Simulation summary

1. orthorhombic ScFe6Be6 (#71): DFT-r2SCAN highest magnetic moment on any atom 2.35 μ_B, saturation magnetic polarisation J_s 0.97 T, magnitude of the spin polarisation of the Fermi-level density of states 6 %, FM stabilisation energy against the most favourable competing order 58 meV per magnetic atom
2. monoclinic SeO2 (#6): r²SCAN+rVV10 calculated bandgap 3.5 eV
3. hexagonal ZrCoSn (#189): DFT-r2SCAN volume per atom 18 Å^3/atom; vs measured: volume 17.48 Å³/atom (diffraction)
4. rock-salt CaTe (#225): r²SCAN+rVV10 volume per atom 32 Å^3/atom; vs measured: volume 31.93 Å³/atom (diffraction)
5. monoclinic Ta2TcSe6 (#8): r²SCAN+rVV10 magnetization M 0.0 μ_B/atom
6. α-NaOH (#63): rev-vdW-DF2 theoretical density 2.05 g cm⁻³, formation energy with respect to competing phases 9 meV atom⁻¹; vs measured: density 2.03 g/cm³
7. tetragonal Ta16PdSe2 (#139), no spin: r²SCAN+rVV10 theoretical density 15.32 g cm⁻³, cohesive energy of the solid 7.74 eV per atom, DOS at the Fermi level 0.824 per eV per atom
8. orthorhombic TbTaON2 (#62): DFT-PBE ΔE_f -1.9 eV per atom
9. BeB3O5F (P1): DFT-PBE volume per atom 8 Å^3/atom
10. NiTaTe2 (Pmna): DFT-PBE volume per atom 25 Å^3/atom
11. tetragonal NaCrN2 (#122): DFT-r2SCAN theoretical density 3.26 g cm⁻³, formation energy with respect to competing phases 60 meV atom⁻¹, cohesive energy of the solid 4.03 eV per atom, DOS at the Fermi level 0.28 per eV per atom
12. CrSbS (P213): r²SCAN+rVV10 ΔE_f -0.5 eV per atom
13. hexagonal ScCo2 (#194), double counting: fixed, kelvin: 600: PBEsol+DMFT at 600 K with a fixed double counting magnetic-ion share of the DMFT DOS at the gap edge where that share is smaller (0 if gapless or if a wide band sets the gap) 0.0 %
14. TaRuPt (I4mm): DFT-r2SCAN G 68 GPa, Young's modulus 186 GPa
15. monoclinic V3O7 (#11): r²SCAN+U formation energy with respect to competing phases 52 meV atom⁻¹
16. monoclinic KNH2 (#11): r²SCAN+rVV10 volume per atom 13 Å^3/atom; vs measured: volume 13.86 Å³/atom (diffraction)